Computed values

Al2Se2S in Cc | HSE06 | theoretical bandgap energy: 3.7 eV
barium hexathiohypodiphosphate in P2_1/c | r2SCAN | theoretical bandgap energy: 3.6 eV; vs expt.: band gap = 4.3 eV (powder, 295 K, UV-vis diffuse reflectance)
Al4V2Zr in I4/mmm | r2SCAN | theoretical bandgap energy: 0.0 eV
NbBO4 in F-43m | HSE06 | theoretical bandgap energy: 6.2 eV